Calculated properties

Q: What does MACE-MPA-0 (machine-learned potential) give for GaSb (P63mc) (on the lattice of InSb)?
A: The elastic modulus C44 is 18.50 GPa, the ν_VRH is 0.014, the longitudinal wave velocity of the polycrystalline aggregate is 2.985 km/s, the polycrystalline shear wave velocity is 2.096 km/s and the θD^el is 204.9 K.
As measured, unstrained GaSb (F-43m) has a Poisson's ratio of 0.248 (isotropic average of measured elastic constants), a longitudinal speed of sound of 4.26 km/s (298 K), a transverse speed of sound of 2.52 km/s and a Debye temperature of 266 K.

Q: What does GGA-PBEsol give for rhombohedral CrNbCSi (R3m) (+2% (0001) biaxial strain, out-of-plane dimension fixed)?
A: The mean nearest-neighbour distance is 2.189 Å, the min. Nb–1NN distance is 2.183 Å and the distance from Nb to its farthest first-shell neighbor is 2.183 Å.

Task: estimate the GGA-PBEsol result for orthorhombic CdZn2S3 (Imm2) ((100)-plane biaxial strain: +1%).
Answer: strain energy per atom 1.975 meV per atom and mean in-plane stress σ∥ (positive = tensile) 1.326 GPa

Task: estimate the LDA result for monoclinic Be3Cu (C2/m) ((010)-plane biaxial strain: -2%).
Answer: unit-cell parameter a 7.695 Å, lattice constant b 2.730 Å, lattice parameter c 6.966 Å, ρ_calc 4.544 g cm⁻³, mean nearest-neighbour distance 2.185 Å and min. Cu–1NN distance 2.225 Å

Q: What does revPBE give for orthorhombic FeCoPtNi (Pmmm) (strained +3.6% in shear between [001] and [010])?
A: The D(E) averaged from about 0.2 eV below to about 0.2 eV above EF is 0.751 states/eV per atom, the spin polarisation of the electronic states near the Fermi level is -56.93 %, the maximum site-projected spin moment is 3.015 Bohr magnetons, the strain energy per atom is 6.325 meV per atom and the shear stress is 4.720 GPa.

Q: What does PET-OMAD-S (machine-learned potential) give for tetragonal SnSi2Ge3 (I-4m2) (+3% (001) biaxial strain, out-of-plane dimension fixed)?
A: The strain energy per atom is 18.11 meV per atom and the mean in-plane stress σ∥ (positive = tensile) is 3.880 GPa.

Task: estimate the HSE06@PBE result for trigonal Cd6SSe5 (P3m1) (strained +3.38% in shear between [0001] and [11-20]).
Answer: theoretical band gap Eg 1.30 eV

Q: What does GW (G0W0@PBE) give for cubic SrTiO3?
A: The theoretical band gap Eg is 3.27 eV.
When it is measured, the band gap is 3.2 eV (cubic perovskite).